Simulation summary

Pd2SiGe (P2_1), -3% uniaxial strain along [010], other dimensions held | PBE | density of states N(E) averaged over approximately EF ± 0.2 eV 0.300 states/eV per atom | elastic strain energy 10.98 meV/atom | longitudinal stress in uniaxial tension (+) or compression (−) -7.795 GPa
PbSiGe2 (P3m1) | MACE-MPA-0 (machine-learned potential) | volume 26.6 A^3/atom
trigermanium tetranitride (Ge3N4) (Fd-3m), on the lattice of Si3N4 | PBE | mean nearest-neighbour distance 1.813 Å | Ge-site bond distance averaged over the first neighbor shell 1.866 Å
YLuTa2O8 (P2) | PBEsol | lowest q = 0 optical phonon frequency ν_opt (minus sign if imaginary) 107.2 cm^-1 | average high-frequency dielectric constant 4.734 | polarization-averaged long-wavelength refractive index 2.176
Ca2HfSnO6 (I4/m) | r2SCAN | calculated direct band gap 4.708 eV
Cd3ZnS4 (P-43m) | PET-OMat-S (machine-learned potential) (remark: without LO-TO splitting) | highest-frequency Γ mode without LO–TO splitting 282 cm^-1
ScYAl2O6 (Imm2) | MACE-MPA-0+D3(BJ) (machine-learned potential) (remark: without LO-TO splitting) | highest-frequency Γ mode without LO–TO splitting 764 cm^-1
CsPbClBr2 (P4/mmm), at 2 GPa | PBE | dilatation ΔV/V -7.990 %
TaMo3S8 (Imm2), -0.5% uniaxial strain along [010] | PBE+D3(BJ) | longest Mo–neighbour distance in the first coordination sphere 2.410 Å | average lateral strain 0.018 %
Ga2NP (P3m1) | PBE | ΔEf -0.18 eV/atom
PbGe2 (P3m1) | PBEsol | volume 27.8 A^3/atom
marcasite ferrous disulfide, +1% biaxial strain in the (001) plane | LDA | cell length a 4.391 Å | lattice parameter b 5.362 Å | c lattice constant 3.309 Å | theoretical density 5.113 g/cm³ | mean nearest-neighbour distance 2.201 Å | smallest first-neighbour distance of iron 2.201 Å; vs measured: FeS2 (marcasite, Pnnm): a = 4.447, b = 5.429, c = 3.385 Å (single crystal, 160 K, Pnnm setting, single-crystal X-ray diffraction, on the paper's own axes); unstrained FeS2 (orthorhombic, Pnnm): density = 4.87 g/cm³
orthorhombic nickel monogermanide, at 6 GPa | PBEsol+SOC | density of states N(E) averaged over approximately EF ± 0.2 eV 0.274 states/eV per atom
Ti2NbTa2C5 (R3m), -3% uniaxial strain along [1-100], other dimensions held | PBEsol | density of states N(E) averaged over approximately EF ± 0.2 eV 0.289 states/eV per atom | elastic strain energy 18.63 meV/atom | longitudinal stress in uniaxial tension (+) or compression (−) -19.32 GPa
Sr2MnTl2O6 (I4/mmm) | PBE+U | ΔEf -2.03 eV/atom
cubic lead(II) titanate | B3LYP | calculated direct band gap 3.050 eV
Nb2Mo2Se7Te (P3m1) | r2SCAN+rVV10 | density of states N(E) averaged over approximately EF ± 0.4 eV 0.373 states/eV per atom
Sn5Ge7 (C2) | r2SCAN | cell length a 8.915 Å | lattice parameter b 8.978 Å | c lattice constant 7.495 Å | theoretical density 6.102 g/cm³ | mean nearest-neighbour distance 2.589 Å | conventional-cell β 90.34 degrees
alpha-caesium lead triiodide | MS2 | me* 0.16 m_0
NiFe (R-3m) | PET-OMat-S (machine-learned potential) | energy relative to the CsCl-type phase -87.57 meV/atom
MgCdSe2 (R3m) | PET-OMAD-S (machine-learned potential) | volume 27.2 A^3/atom
Hf2Au (I4/mmm), +1.5% biaxial strain in the (001) plane | PET-MAD-S 1.6 (machine-learned potential) (remark: without LO-TO splitting) | highest-frequency Γ mode without LO–TO splitting 160 cm^-1
ZrHfSiO6 (P2), +1.5% uniaxial strain along [010] | LDA | calculated electronic band gap 4.59 eV
wurtzite cadmium(II) selenide (P6_3mc) | PBE | elastic tensor component C33 73.51 GPa | elastic tensor component C44 12.70 GPa | Voigt-Reuss-Hill Poisson ratio ν_VRH 0.354 | isotropic aggregate VP 3.483 km s⁻¹ | polycrystalline transverse sound velocity 1.657 km s⁻¹ | Debye temperature (elastic) 178.9 K; vs measured: C33 = 84.3 GPa (hexagonal, single crystal, 298 K), C44 = 13.4 GPa (hexagonal, single crystal, 298 K), Poisson's ratio = 0.37, longitudinal speed of sound = 3.63 km/s, transverse speed of sound = 1.54 km/s (300 K), Debye temperature = 181 K